Calculated properties

Q: What does r²SCAN give for V2GeN (P63/mmc)?
A: The density of states N(E) averaged over approximately EF ± 0.2 eV is 0.843 states/eV per atom.

Q: What does GGA-PBEsol give for HfRhPdZn (I-4m2)?
A: The product of resistivity and electron mean free path, averaged over directions is 13.89 10⁻¹⁶ Ω m², the in-plane ρλ product is 41.11 10⁻¹⁶ Ω m², the ρ0 × λ (∥ c) is 5.977 10⁻¹⁶ Ω m², the Poisson's ratio (Voigt–Reuss–Hill average) is 0.340, the polycrystalline longitudinal sound velocity is 4.733 km s⁻¹ and the S-wave velocity of the polycrystalline material is 2.331 km s⁻¹.

Q: What does BEEF-vdW give for HfZrAl (Pm)?
A: The V/N is 20.8 A^3/atom.

Task: estimate the HSE result for TiRu6Rh (Fm-3m).
Answer: calculated electronic band gap 0.00 eV

Task: estimate the HSE06+D3(BJ) result for AsSeCl (C2/m).
Answer: lowest zone-centre optic mode frequency (negative when imaginary) 48.88 cm^-1

Q: What does HSE12 give for lead titanate (PbTiO3) (Pm-3m) (at the lattice parameters of PbWO3) (remark: without LO-TO splitting)?
A: The highest Γ-point phonon frequency is 455 cm^-1.
Measurements on unstrained PbTiO3 (tetragonal perovskite, P4mm) find a highest zone-centre phonon of 626.8 cm⁻¹ (ceramic, 300 K, unpolarised Raman).

Q: What does r²SCAN give for Mg2Y2Ag3Au (I4mm)?
A: The density of states N(E) averaged over approximately EF ± 0.4 eV is 0.520 states/eV per atom, the maximum zone-centre vibrational frequency of the computational cell is 219.9 cm^-1 and the enthalpy of mixing ΔH_mix from the P4/mmm end members MgYAu2 and MgYAg2 is -6.868 meV per atom.

Q: What does optPBE-vdW give for Hf2V2N3 (I4/mmm) (remark: doubtful: it includes the strain energy of another functional's geometry)?
A: The formation energy from the elements is -1.36 eV atom⁻¹.

Task: estimate the LDA result for ordered Ga0.25Al0.75N (P-43m) ((001)-plane biaxial strain: +1.5%).
Answer: calculated direct band gap 3.194 eV
When Ga0.25Al0.75N (alloy, wurtzite, P63mc) is measured, the band gap is 5.25 eV (film, 300 K, deep-UV photoluminescence).

Task: estimate the GGA-PBEsol result for Cs2HgIBr3 (Immm).
Answer: bulk modulus 15 GPa

Task: estimate the r²SCAN+rVV10 result for BiSc3Te6 (R3m).
Answer: lowest zone-centre optic mode frequency (negative when imaginary) 16.47 cm^-1

Task: estimate the GGA-PBEsol result for Ti4RhAu3 (I4/mmm).
Answer: calculated electronic band gap 0.00 eV

Q: What does HSE give for monoclinic Ba2BiSbO6 (+2% axial strain in the [100] direction)?
A: The calculated electronic band gap is 2.71 eV.

Q: What does LDA give for AgCuBr6 (R-3)?
A: The V/N is 24.4 A^3/atom.

Q: What does LDA give for Al3N2As (P3m1)?
A: The density of states N(E) averaged over approximately EF ± 0.2 eV is 0.195 states/eV per atom.

Task: estimate the PET-OMat-S (machine-learned potential) result for InGaPSb (Pmm2) (+1% biaxial strain in the (100) plane).
Answer: V/N 28.5 A^3/atom

Task: estimate the vdW-DF-cx result for In2Al2NP3 (Pmm2) (-3% axial strain in the [010] direction).
Answer: calculated electronic band gap 0.16 eV

Task: estimate the PBEsol+DMFT result for TiWPtAl3 (Amm2).
Answer: largest persistent d-electron local moment in the paramagnet 0.109 μ_B, largest equal-time local magnetic moment of any d shell 1.603 μ_B and mass enhancement m*/m 1.079

Q: What does r²SCAN give for Sc2Ni4BCSi2 (Amm2)?
A: The ρ is 5.803 g cm⁻³, the average nearest-neighbor distance is 2.169 Å, the lattice parameter a is 5.081 Å, the cell length b is 5.078 Å, the c is 8.955 Å and the average distance from the Ni site to its 4 nearest neighbors is 2.193 Å.

Task: estimate the PET-OMat-S (machine-learned potential) result for Fe6CoNi3 (Amm2).
Answer: bulk modulus 158 GPa

Q: What does HSE06+BSE give for hydrogen fluoride (HF) (Cmc21) (external pressure of 1 GPa)?
A: The ground-state direct-exciton binding energy is 2.384 eV, the E_opt (first bright exciton) is 8.537 eV and the refractive index at 589 nm including excitonic effects is 1.365.

Task: estimate the GGA-PBEsol result for lanthanum lutetium oxide (LaLuO3) (P3m1).
Answer: effective mass of electrons 1.10 m_0

Task: estimate the rVV10 result for nitrogen (N) (C2221) (external pressure of 3 GPa).
Answer: V/N 15.0 A^3/atom

Q: What does GGA-PBEsol give for MgInCu4 (F-43m)?
A: The density of states N(E) averaged over approximately EF ± 0.2 eV is 0.454 states/eV per atom, the Drude ħω_p (rms average over x, y and z) is 6.765 eV and the product of resistivity and electron mean free path, averaged over directions is 8.631 10⁻¹⁶ Ω m².